ZnFe2 in P-3m1 / DFT (r2SCAN) / average formation energy E_f for a vacancy set 1.45 eV
Ir5TiSc2B2 in P4/mbm / DFT (PBEsol) / bulk modulus B_0 256 GPa
Ga16In15RuSb32 in C2 / r2SCAN+rVV10 / V/N 31.2 Å³ per atom
Y4Cu4W7O29(SeO3) in P1 / hybrid DFT (HSE06) / formation energy -2.17 eV atom⁻¹
Ni4Nd3Si4 in Immm / DFT (r2SCAN) / formation energy -0.65 eV atom⁻¹
CuTaS3 in Pnma / hybrid DFT (HSE06) / theoretical E_g^dir 1.18 eV / theoretical E_g (with SOC) 1.15 eV; vs measured: band gap = 1.24 eV (photoluminescence)
rock-salt YSe in Fm-3m / DFT (r2SCAN) / bulk modulus B_0 85 GPa; vs measured: bulk modulus = 82 GPa (powder, high-pressure energy-dispersive XRD)
AlFeGe in I4mm / DFT (r2SCAN) / magnetic moment per atom 0.00 μ_B/atom